DFT results

We ran GGA-PBEsol on Zr$_{4}$C$_{3}$N in Cmmm and found that its volume is 12.5 Å³/atom.
We ran r²SCAN on InAl$_{3}$SbAs$_{3}$ in P3m1 (-3% biaxial strain in the (10-10) plane) and found that its volume is 24.8 Å³/atom.
When CoNi$_{2}$Si$_{3}$P$_{6}$ in C2 is calculated with HSE, the volume is 16.4 Å³/atom.
Measurements on Ni3Sn4 (C2/m) at ambient pressure find a volume of 17.86 Å³/atom (diffraction). We ran HSE on Ni$_{3}$Sn$_{4}$ in C2/m (at 20 GPa) and found that its volume is 15.5 Å³/atom.
When CaRhAs in P-6m2 is calculated with r²SCAN, the volume is 20.9 Å³/atom.
We ran PET-OMat-S+D3(BJ) (machine-learned potential) on MgAl$_{2}$SnO$_{6}$ in P$\bar{3}$m1 and found that its volume is 11.6 Å³/atom.
As measured, BAs (F-43m) has a volume of 13.63 Å³/atom (diffraction). When wurtzite boron arsenide is calculated with optB86b-vdW, the volume is 13.9 Å³/atom.
We ran PET-OMat-S (machine-learned potential) on Mn2OsSi in Pmmm and found that its volume is 12.3 Å³/atom.
When BaSrAg$_{2}$Ge$_{6}$ in Amm2 is calculated with r²SCAN, the volume is 22.5 Å³/atom.
We ran HSE on potassium trichloride (KCl$_{3}$) in R$\bar{3}$m and found that its volume is 39.9 Å³/atom.
In the lab, VP (P63/mmc) shows a volume of 13.62 Å³/atom (diffraction). We ran r2SCAN+rVV10 on vanadium phosphide (VP) in P$\bar{6}$m2 and found that its volume is 13.2 Å³/atom.
We ran PET-OMat-S (machine-learned potential) on Cd$_{4}$SeTe$_{3}$ in Pm and found that its volume is 34.7 Å³/atom.
As measured, unstrained BiVO4 (I41/amd) has a volume of 14.63 Å³/atom (diffraction). We ran GGA-PBEsol on tetragonal zircon bismuth vanadate (+0.8% biaxial strain in the (001) plane) and found that its volume is 14.4 Å³/atom.
When AlSnTe$_{3}$ in P$\bar{3}$1m (+2% biaxial strain in the (0001) plane) is calculated with r2SCAN+rVV10, the volume is 33.2 Å³/atom.
When LaZrGe in Fmmm is calculated with r2SCAN+SOC, the volume is 25.5 Å³/atom.
When HfTaW$_{2}$Si$_{2}$ in Fmm2 is calculated with r2SCAN+SOC, the volume is 15.6 Å³/atom.
We ran LDA on P2Te5 in C2/m and found that its volume is 27.2 Å³/atom.
When PdSiS$_{4}$ in P$\bar{1}$ is calculated with HSE06+D3(BJ), the volume is 17.5 Å³/atom.
We ran MS2 on SiGe in Fmmm and found that its volume is 22.6 Å³/atom.
Experimentally, unstrained BaTiO3 (R3m) has a volume of 12.84 Å³/atom (diffraction). We ran rigid-ion Morse (force field) on rhombohedral barium titanate (+2% biaxial strain in the (10-10) plane) (remark: doubtful) and found that its volume is 13.2 Å³/atom.
We ran PET-MAD-S 1.6 (machine-learned potential) on K$_{2}$NaInF$_{6}$ in Fm$\bar{3}$m and found that its volume is 15.5 Å³/atom.
We ran GGA-PBEsol on InGaP$_{2}$ in C2/m and found that its volume is 18.4 Å³/atom.
We ran HSE on In$_{4}$PbS$_{3}$ in I4/mmm and found that its volume is 24.1 Å³/atom.
When TiNiPd$_{2}$ in P4/mmm (at 6 GPa) is calculated with GGA-PBEsol, the volume is 13.1 Å³/atom.